Computed values

[PBEsol] ZnWO4 (space group P2/c), +2% uniaxial strain along [001], other dimensions held: strain energy per atom = 3.448 meV atom⁻¹, uniaxial stress (+ tensile, − compressive) = 5.452 GPa
[PET-OMAD-S (machine-learned potential)] CuAgGa2Se4 (space group P1): atomic volume = 23.1 Å^3/atom
[r2SCAN] orthorhombic GaIn3P3As (space group Amm2): calculated density = 4.839 g/cm³, ⟨d_NN⟩ = 2.493 angstrom, unit-cell parameter a = 4.129 angstrom, b = 8.266 angstrom, lattice constant c = 11.70 angstrom, average nearest-neighbor distance at the 4-coordinate Ga site = 2.442 angstrom
[HSE06] rhombohedral Ru2Sc4Li (space group R-3m) (remark: without LO-TO splitting): maximum zone-center phonon frequency (no LO-TO splitting) = 412 1/cm
[OFR2] tetragonal Ga4Co2Fe (space group I4/mmm): mean density of states in a window of roughly ±0.2 eV centred on E_F = 0.549 states/eV per atom, maximum spin magnetic moment on a single atom = 0.000 μB
[PET-OMat-S (machine-learned potential)] Ga4AlN2P3 (space group R3m): E_f = -0.34 eV per atom
[r2SCAN] orthorhombic CoCu2I4 (space group Fmm2), (001)-plane biaxial strain: +2.25%: maximum distance from Cu to its first-shell neighbors = 2.623 angstrom, lattice strain Δd/d_0 of the (001) planes = -2.599 %
[PET-OMAD-S (machine-learned potential)] rhombohedral Zn3PbSe4 (space group R3m): atomic volume = 25.5 Å^3/atom
[LDA] trigonal Nb2FeCa3O9 (space group P-3m1), at 6 gigapascals (remark: doubtful: the run may have ended in a false, metastable or unconverged electronic or spin state): mean density of states in a window of roughly ±0.4 eV centred on E_F = 0.199 states/eV per atom, degree of spin polarisation around E_F = -41.38 %, maximum spin magnetic moment on a single atom = 3.539 μB
[r2SCAN] RuCoNiCu2Al5 (space group Amm2), -1.2% uniaxial strain along [001]: mean density of states in a window of roughly ±0.2 eV centred on E_F = 0.252 states/eV per atom, degree of spin polarisation around E_F = 11.12 %, maximum spin magnetic moment on a single atom = 0.735 μB
[PBEsol+DMFT] cubic SnCo (space group Pm-3m): theoretical VBM–CBM gap = 0.00 eV; vs lab value: SnCo (P6/mmm): band gap 0 eV (metallic, no gap)
[HSE06] orthorhombic Al6PSb5 (space group Pmmm), at 4.5 gigapascals: theoretical VBM–CBM gap = 0.00 eV
[r2SCAN] tetragonal AlPt2Pd (space group P4/mmm) (remark: without LO-TO splitting): maximum zone-center phonon frequency (no LO-TO splitting) = 233 1/cm
[TM] tetragonal PtNiRu4Ta2 (space group P4/mmm), in the unit cell of Ta2Ru4CoNi: mean density of states in a window of roughly ±0.2 eV centred on E_F = 0.761 states/eV per atom
[EAM (force field)] Fe3Co3Pt2 (space group P4mm) (remark: doubtful: it relaxed to a cell whose proportions differ from the given one's by over 8%): compression modulus = 208 GPa
[SCAN] tetragonal AuPd5P (space group P4/mmm): atomic volume = 15.1 Å^3/atom
[PET-OMAD-S (machine-learned potential)] cubic PtTiSr2O6 (space group Fm-3m): atomic volume = 12.0 Å^3/atom
[GW (G₀W₀@PBEsol)] monoclinic Ag6Si2O7 (space group P2/c) (remark: doubtful: the cell may not be fully relaxed): theoretical VBM–CBM gap = 1.06 eV
[vdW-DF2] monoclinic C10H4Cl2N4Se4 (space group P2_1/c), in the unit cell of C10H4Cl2N4S4: conduction-band effective mass = 0.80 m_0
[SevenNet-0 (machine-learned potential)] tetragonal SnNd2LaO (space group P4/mmm): atomic volume = 25.0 Å^3/atom
[BLYP] tetragonal ZnPt2Fe (space group P4/mmm), +2.4% biaxial strain parallel to (001), zero out-of-plane strain: theoretical VBM–CBM gap = 0.00 eV
[PET-MAD-S 1.6 (machine-learned potential)] tetragonal Cu2Al2Rh (space group P4/m), (001)-plane biaxial strain: -1% (remark: doubtful: it relaxed to a cell whose proportions differ from the given one's by over 8%): atomic volume = 12.7 Å^3/atom
[HSE06] BeS (space group P42/mnm): theoretical VBM–CBM gap = 4.27 eV; vs lab value: BeS (F-43m): band gap 5.5 eV
[HSE06] monoclinic Au3Ag2MgBa (space group C2): mean density of states in a window of roughly ±0.2 eV centred on E_F = 0.304 states/eV per atom